Au2In (P63/mmc) (at 5 GPa) was studied in PET-OMat-S (machine-learned potential), where its volume per atom equals 18.8 Å3/atom.
Ba$_2$PCl (R$\bar{3}$m) (+3% [1$\bar{1}$00] uniaxial strain) was studied in PET-OMat-S (machine-learned potential) (remark: without LO-TO splitting), where its top zone-centre optical mode equals 213 1/cm.
Within r²SCAN, CsSnBrI$_2$ perovskite (P4/mmm) (+0.75% (001) biaxial strain) is found to have an out-of-plane strain ε$_⊥$ for the (001) orientation of -0.219 %.
Experiment gives unstrained GeCrTe3 (layered van der Waals honeycomb, R-3) a saturation moment per atom of 0.6 μB (single crystal, 2 K, isothermal magnetization). GeCrTe3 (R-3) (+2% biaxial strain in the (0001) plane) was studied in PBE+D3(BJ), where its magnetic moment equals 0.60 μB per atom.
Within optB88-vdW, CuAl$_5$Se$_8$ (F$\bar{4}$3m) is found to have a volume per atom of 21.6 Å3/atom.
W$_3$MoO$_{12}$ (P4) ((100)-plane biaxial strain: -3.6%, cell clamped out of plane) was studied in GGA-PBEsol (remark: doubtful), where its direction-averaged hole mass m$_h$ (harmonic mean) equals 1.806 m_e and its total energy per atom referenced to zero strain equals 27.75 meV atom⁻¹.
Experiment gives unstrained Fe3Pt (Cu3Au (L1_2) type, ordered, Pm-3m) a saturation moment per atom of 2.2 μB (extrapolated to 0 K, magnetization). Within GGA-PBE, L12 Fe$_3$Pt (Pm$\bar{3}$m) (+2.4% (001) biaxial strain) is found to have a magnetic moment of 2.10 μB per atom.
Within LAK, BaCo$_2$As$_2$ (I4/mmm) (+4.5% (001) biaxial strain) is found to have a magnetic moment of 0.30 μB per atom.
Within GGA-PBE, LuLaIr$_6$B$_4$ (P6/mmm) (-3% [0001] uniaxial strain) is found to have a volume per atom of 13.7 Å3/atom.
Within PET-OMAD-S (machine-learned potential), TiNbN2 (P-6m2) (at 4 GPa) is found to have a lowest Γ-point phonon frequency excluding acoustic modes (imaginary reported as negative) of 206.6 1/cm.
Within GGA-PBE, TiN (titanium mononitride) (remark: without LO-TO splitting) is found to have a top zone-centre optical mode of 508 1/cm.
Within GGA-PBEsol, VMo$_3$Ge$_4$Si$_4$ (Imm2) is found to have an E$_{form}$ of -0.38 eV/atom.
Within r²SCAN, Sr2BiFeO6 (Fm-3m) (remark: not the ground state) is found to have a magnetic moment of 0.50 μB per atom.
Within r²SCAN, BeZnO2 (P3m1) (+1.5% biaxial strain in the (0001) plane, other dimensions held) is found to have a calculated minimum vertical band gap of 2.674 eV.
Within GGA-PBEsol, NaLiS2 (P3m1) (+1.5% biaxial strain in the (0001) plane) is found to have a direction-averaged hole mass m$_h$ (harmonic mean) of 1.251 m_e, a total energy per atom referenced to zero strain of 1.810 meV atom⁻¹ and a ⟨σ$_∥$⟩ (tension positive) of 1.221 GPa.
Ti2NbN3 (Immm) was studied in GGA-PBEsol, where its lattice parameter a equals 3.011 angstrom, its cell length b equals 4.270 angstrom, its cell length c equals 9.071 angstrom, its volumetric mass density equals 6.568 g cm⁻³ and its mean nearest-neighbor separation equals 2.107 angstrom.
WMo$_2$VS$_8$ (Imm2) (-1.2% (010) biaxial strain) was studied in r²SCAN+D3(BJ), where its lattice parameter a equals 3.132 angstrom, its cell length b equals 24.44 angstrom, its cell length c equals 5.428 angstrom, its volumetric mass density equals 5.461 g cm⁻³, its mean nearest-neighbor separation equals 2.370 angstrom and its shortest S nearest-neighbour distance equals 2.332 angstrom.
In experiments on Ge3N4 (phase not stated), the formation enthalpy is -15.7 kcal/mol (298 K). Within GGA-PBEsol, Ge$_3$N$_4$ (germanium(IV) nitride) (I$\bar{4}$3d) (remark: doubtful) is found to have an E$_{form}$ of -0.10 eV/atom.
Experiment gives OsSi (P213) a band gap of 0.34 eV (direct). OsSi (osmium monosilicide) (P6$_3$/mmc) (starting prototype: NiAs) was studied in GGA-PBE, where its calculated band gap equals 0.00 eV.
Cs$_2$Pt$_3$S$_2$Se$_2$ (Fmm2) ((001)-plane biaxial strain: +2%, cell clamped out of plane) was studied in HSE06@PBE, where its calculated band gap equals 2.48 eV.
Within MACE-MPA-0 (machine-learned potential), Cd$_4$As$_2$Se (P$\bar{6}$m2) is found to have a Hill-averaged shear modulus G$_H$ of 11.12 GPa, an aggregate Young's modulus Y (VRH) of 30.44 GPa, a C$_{11}$ of 58.55 GPa, a C$_{12}$ of 40.06 GPa, a C$_{13}$ of 18.71 GPa and a C$_{33}$ of 75.07 GPa.
Experimentally, CdTe (F-43m) has a shear modulus of 14.2 GPa, a Young's modulus of 38 GPa (polycrystal, 298 K), a C11 of 53.5 GPa (cubic), a C12 of 36.8 GPa (298 K), a C44 of 19.9 GPa (cubic, single crystal) and a Poisson's ratio of 0.4. CdTe (cadmium(II) telluride) was studied in bond-order (force field), where its Hill-averaged shear modulus G$_H$ equals 15.75 GPa, its aggregate Young's modulus Y (VRH) equals 41.38 GPa, its C$_{11}$ equals 51.97 GPa, its C$_{12}$ equals 29.48 GPa, its C$_{44}$ equals 19.74 GPa and its Poisson's ratio from the Hill-averaged bulk and shear moduli equals 0.314.
Rb$_6$AuCuO$_2$ (P$\bar{6}$m2) ((0001)-plane biaxial strain: +3.6%, cell clamped out of plane) was studied in GGA-PBEsol, where its mean nearest-neighbor separation equals 2.907 angstrom, its shortest Cu nearest-neighbour distance equals 3.883 angstrom and its maximum first-shell Cu–neighbour separation r$_{max}$ equals 4.795 angstrom.
La$_4$FeRu$_3$Si$_4$ (I$\bar{4}$2m) was studied in PW91, where its electronic density of states near the Fermi level (within about 0.4 eV) equals 0.699 states/eV per atom.
KAgNiO$_2$ (Cccm) was studied in PBE+U, where its magnetic moment equals 0.00 μB per atom.
W$_2$ZrC$_3$ (P$\bar{3}$m1) was studied in PET-MAD-S 1.6 (machine-learned potential), where its C$_{44}$ equals 203.7 GPa.
CaCdZnS$_3$ (P3m1) was studied in GGA-PBE, where its bulk modulus B equals 49 GPa.
Ti$_3$PtSi$_4$ (Pm) (+1.5% (010) biaxial strain) was studied in GGA-PBE, where its volume per atom equals 15.2 Å3/atom.
Experimentally, Mg0.25Zn0.75O (alloy, wurtzite, P63mc) has a band gap of 3.8 eV (film, 300 K, optical absorption). Within GW (G0W0 from PBEsol), MgZn$_3$O$_4$ (P3m1) is found to have a calculated minimum vertical band gap of 2.551 eV.
CuAu-ordered Ga$_2$AsP (P$\bar{4}$m2) was studied in SCAN, where its volume per atom equals 21.6 Å3/atom.
Ti$_5$MnBi$_2$ (I4/mcm) was studied in GGA-PBE, where its maximum site-projected spin moment equals 0.000 Bohr magnetons.
Within SevenNet-0 (machine-learned potential), hexagonal WC (P-6m2) (+2.4% shear strain between [1-100] and [11-20]) (remark: without LO-TO splitting) is found to have a top zone-centre optical mode of 469 1/cm.